DFT results

Q: What does r2SCAN meta-GGA give for A15 Ta3Si in Pm-3n?
A: The volume is 17 Å³ per atom.

Task: estimate the DFT (PBE) result for orthorhombic Sr3NbRu2O9 (strontium niobium ruthenium oxide) in Cmmm (ε_biax = -1% in the (001) plane).
Answer: volume 13 Å³ per atom

Task: estimate the MACE-MPA-0 (machine-learned potential) result for MnTe in P63/mmc.
Answer: volume 24 Å³ per atom
When it is measured, the volume is 25.25 Å³/atom (diffraction).

Q: What does DFT-LDA give for Sc2AlBi3 in P-6m2?
A: The volume is 26 Å³ per atom.

Task: estimate the rev-vdW-DF2 result for Ru2Cl5Br in Amm2 (+3% biaxial strain in the (001) plane).
Answer: volume 24 Å³ per atom

Task: estimate the DFT (PBE) result for rhombohedral ordered Mg0.5Zn0.5Se in R-3m.
Answer: volume 20 Å³ per atom

Q: What does DFT (PBE) give for hexagonal LaYSc2O6 (lanthanum yttrium scandium oxide) in P-6m2 (+3% axial strain in the [1-100] direction)?
A: The volume is 15 Å³ per atom.

Q: What does CHGNet 0.3.0 (machine-learned potential) give for trigonal MoAlGe (molybdenum aluminum germanide) in P3212 (ε_biax = -1.2% in the (0001) plane)?
A: The volume is 15 Å³ per atom.

Q: What does PBE+D3 give for 4H-ZnS (initial symmetry P63mc, configuration 1)?
A: The volume is 20 Å³ per atom.
Experiment gives it a volume of 19.81 Å³/atom (4-layer polytype, diffraction).

Q: What does DFT (PBE) give for InNb2AsS4 in P-3m1?
A: The volume is 20 Å³ per atom.

Q: What does r2SCAN+rVV10 give for rhombohedral Sn2SiC in R3m?
A: The volume is 20 Å³ per atom.

Q: What does PET-OMat-S (machine-learned potential) give for trigonal intermetallic Au4InAgSn6 in P3m1?
A: The volume is 25 Å³ per atom.

Task: estimate the MACE-MPA-0+D3(BJ) (machine-learned potential) result for alpha-MgCl2 in R-3m (ε_biax = -1.2% in the (0001) plane).
Answer: volume 22 Å³ per atom
When unstrained MgCl2 (R-3m) is measured, the volume is 21.88 Å³/atom (diffraction).

Task: estimate the rVV10 result for rhombohedral BiSnSbS4 in R3m.
Answer: volume 26 Å³ per atom

Q: What does r2SCAN+D3(BJ) give for W3MoS4Te4 in Pm?
A: The volume is 22 Å³ per atom.

Q: What does DFT-LDA give for rhombohedral ordered MgS0.5Se0.5 in R3m?
A: The volume is 24 Å³ per atom.

Q: What does DFT (PBEsol) give for rhombohedral TlGa3AlN5 (thallium gallium aluminum nitride) in R3m?
A: The volume is 12 Å³ per atom.

Q: What does DFT (PBEsol) give for 2H-NbLiS2 in P63/mmc?
A: The volume is 15 Å³ per atom.
Experiment gives it a volume of 15.49 Å³/atom (diffraction).

Task: estimate the DFT (PBEsol) result for tetragonal intermetallic Mn2Ir3Au3 in P-4m2.
Answer: volume 15 Å³ per atom

Task: estimate the PBE+U result for monoclinic ZnNiGe2O6 in C2/c.
Answer: volume 11 Å³ per atom

Q: What does DFT (PBEsol) give for monoclinic AgLiH2O2 in Pm?
A: The volume is 10 Å³ per atom.

Q: What does r2SCAN meta-GGA give for orthorhombic intermetallic Ru3Pt in Pmm2 (-0.8% axial strain in the [010] direction)?
A: The volume is 14 Å³ per atom.

Q: What does DFT (PBEsol) give for 3R-RhCuO2?
A: The volume is 12 Å³ per atom.
In experiments on RhCuO2 (R-3m), the volume is 11.71 Å³/atom (diffraction).

Q: What does DFT (PBEsol) give for trigonal intermetallic Fe3Co2Pd in P-3m1?
A: The volume is 12 Å³ per atom.